{"compound": "C15 TaV2", "space_group": "Fd-3m, #227", "experiment": "a = 7.16 Å (MgCu2 type, neutron diffraction)", "method": "PBE", "D_calc [g cm⁻³]": 10.31, "⟨d_NN⟩ [Å]": 2.671, "lattice constant a [Å]": 7.143, "average of the 16 shortest interatomic distances from the Ta site [Å]": 2.994}
{"compound": "antimony dioxide", "space_group": "I41/amd, #141", "method": "SCAN", "remark": "doubtful: it includes the strain energy of another functional's geometry", "ΔE relative to C2/c [meV atom⁻¹]": 309.1}
{"compound": "NaLiH2", "space_group": "P4/mmm, #123", "system": "-1% equibiaxial strain in (001)", "method": "PBE", "hole conductivity effective mass (directional harmonic mean) [mₑ]": 0.680, "energy difference ΔE with respect to the unstrained lattice [meV atom⁻¹]": 0.472, "average in-plane normal stress (+ tensile, − compressive) [GPa]": -0.677}
{"compound": "Sr2HfSnO6", "space_group": "P4/mmm, #123", "method": "HSE06@PBE", "calculated energy band gap [eV]": 4.47}
{"compound": "MgCd2Zn2O5", "space_group": "C2/m", "system": "-1.5% uniaxial strain along [100]", "method": "PBE", "electron band mass [mₑ]": 0.16}
{"compound": "La3YFe4O12", "space_group": "Im-3m", "method": "PET-OMat-S (machine-learned potential)", "softest optical mode frequency at q = 0 (negative if unstable) [cm^-1]": -241.5}
{"compound": "CdZnCl2Br2", "space_group": "Cm, #8", "system": "+3% equibiaxial strain in (100)", "method": "r²SCAN+D3(BJ)", "lattice constant a [Å]": 12.11, "b lattice parameter [Å]": 3.886, "unit-cell edge length c [Å]": 6.756, "D_calc [g cm⁻³]": 4.374, "⟨d_NN⟩ [Å]": 2.573, "smallest first-neighbour distance of zinc [Å]": 2.468}
{"compound": "CdZn2S3", "space_group": "I-4m2, #119", "system": "+2% equibiaxial strain in (001)", "method": "PBE0@PBE", "calculated energy band gap [eV]": 3.23}
{"compound": "ZnIn2SnO6", "space_group": "P-6m2, #187", "method": "r2SCAN", "lattice constant a [Å]": 3.524, "unit-cell edge length c [Å]": 11.86, "D_calc [g cm⁻³]": 6.637, "⟨d_NN⟩ [Å]": 2.040}
{"compound": "Zr2MoRu3Si3", "space_group": "Amm2", "system": "-0.75% biaxial strain in the (001) plane", "method": "PET-OMAD-S (machine-learned potential)", "energy difference ΔE with respect to the unstrained lattice [meV atom⁻¹]": 2.020, "average in-plane normal stress (+ tensile, − compressive) [GPa]": -2.814}
{"compound": "FeB-type YNi", "system": "+0.8% equibiaxial strain in (001)", "method": "PBE", "density of electronic states g(E) within roughly 0.2 eV on either side of the Fermi level [states/eV per atom]": 0.750}
{"compound": "silver cobaltite", "space_group": "R-3m, #166", "method": "PBEsol", "cell volume per atom [Å³/atom]": 10.4}
{"compound": "CdCoO2", "space_group": "R-3m, #166", "system": "-2.4% equibiaxial strain in (11-20)", "method": "MACE-MPA-0 (machine-learned potential)", "cell volume per atom [Å³/atom]": 11.5}
{"compound": "Hf8C3N3", "space_group": "C2/m, #12", "method": "r2SCAN", "smallest first-neighbour distance of hafnium [Å]": 2.186, "largest Hf–ligand distance in the first coordination shell [Å]": 2.317}
{"compound": "HfSi2O6", "space_group": "C222, #21", "system": "shear strain of +1.5% between the [001] and [100] directions", "method": "PBE", "remark": "doubtful", "hole conductivity effective mass (directional harmonic mean) [mₑ]": 2.027}
{"compound": "Lu2In3Sn3", "space_group": "Pmm2, #25", "method": "PET-OMAD-S (machine-learned potential)", "G_H [GPa]": 16.65, "E_VRH [GPa]": 45.83}
{"compound": "Mn3Co4", "space_group": "R-3m, #166", "system": "-1% equibiaxial strain in (0001)", "method": "LDA", "out-of-plane strain ε_⊥ for the (0001) orientation [%]": 0.474}
{"compound": "caesium hexafluorobismuthate", "space_group": "R-3, #148", "method": "LDA", "remark": "doubtful", "hole conductivity effective mass (directional harmonic mean) [mₑ]": 4.948}
{"compound": "Al4PAs2Sb", "space_group": "Pmm2, #25", "system": "+2.4% axial strain along [100] at fixed cross-section", "method": "PBEsol", "remark": "without LO-TO splitting", "maximum zone-center phonon frequency (no LO-TO splitting) [cm^-1]": 404}
{"compound": "barium carbonate", "space_group": "Pnma, #62", "experiment": "density = 4.308 g/cm³ (witherite, calculated from unit cell), a = 6.436, b = 5.31, c = 8.912 Å (298 K, diffraction, on the paper's own axes)", "method": "PBE", "D_calc [g cm⁻³]": 3.760, "⟨d_NN⟩ [Å]": 1.578, "lattice constant a [Å]": 7.678, "b lattice parameter [Å]": 9.517, "unit-cell edge length c [Å]": 4.770, "average of the 6 shortest interatomic distances from the Ba site [Å]": 2.736}
{"compound": "NaTaSO2", "space_group": "P4/mmm, #123", "method": "PW91", "remark": "doubtful", "hole conductivity effective mass (directional harmonic mean) [mₑ]": 0.445}
{"compound": "LaYAl2O6", "space_group": "I-42m, #121", "method": "r2SCAN", "electron band mass [mₑ]": 0.62}
{"compound": "Al2AsSb", "space_group": "F-43m, #216", "system": "-1.5% equibiaxial strain in (001)", "method": "PBEsol", "cell volume per atom [Å³/atom]": 25.6}
{"compound": "Fe2GaN", "space_group": "P21", "system": "+2% biaxial strain in the (010) plane", "method": "PET-OMat-S (machine-learned potential)", "cell volume per atom [Å³/atom]": 11.3}
{"compound": "Ti2CoAl3", "space_group": "P4mm, #99", "system": "at 5 GPa", "method": "PET-MAD-S 1.6 (machine-learned potential)", "cell volume per atom [Å³/atom]": 14.0}
{"compound": "Ca4Al2TaNbO12", "space_group": "I4/mmm, #139", "method": "MACE-MPA-0 (machine-learned potential)", "remark": "without LO-TO splitting", "maximum zone-center phonon frequency (no LO-TO splitting) [cm^-1]": 994}
{"compound": "Hg4SeS3", "space_group": "P-43m", "method": "PET-OMat-S (machine-learned potential)", "G_H [GPa]": 17.46, "E_VRH [GPa]": 46.68, "c11 [GPa]": 60.36, "c12 [GPa]": 41.11, "c44 [GPa]": 26.01, "Poisson's ratio (Voigt–Reuss–Hill average)": 0.336}
{"compound": "Na3CaYSe4", "space_group": "P-43m, #215", "method": "r2SCAN", "enthalpy of formation [eV per atom]": -1.50}
{"compound": "InGaAsBi", "space_group": "Pmm2, #25", "method": "PET-MAD-S 1.6 (machine-learned potential)", "softest optical mode frequency at q = 0 (negative if unstable) [cm^-1]": 49.83}
{"compound": "In4Sb3N", "space_group": "P-43m, #215", "method": "LAK", "enthalpy of formation [eV per atom]": -0.06}
{"compound": "NbWS2Se2", "space_group": "P-6m2, #187", "system": "+3% equibiaxial strain in (0001)", "method": "rev-vdW-DF2", "density of electronic states g(E) within roughly 0.2 eV on either side of the Fermi level [states/eV per atom]": 0.460}
{"compound": "Li2SrNb2O7", "space_group": "I4/mmm, #139", "system": "[001] axis strained uniaxially by +0.5%", "method": "PBE", "mean lateral strain ε_lat [%]": -0.081}